cubic VFeCoGe (No. 216), [111] axis strained uniaxially by -0.75% | PBE | magnetization M: 0.49 μB per atom; vs expt.: unstrained VFeCoGe (alloy, Im-3m): saturation moment per atom 0.4481 μB (100 K, magnetization isotherm to 3 T)
monoclinic AgLiH2O2 (No. 6), under an applied pressure of 8 GPa | RPBE | cell volume per atom: 9.7 A^3/atom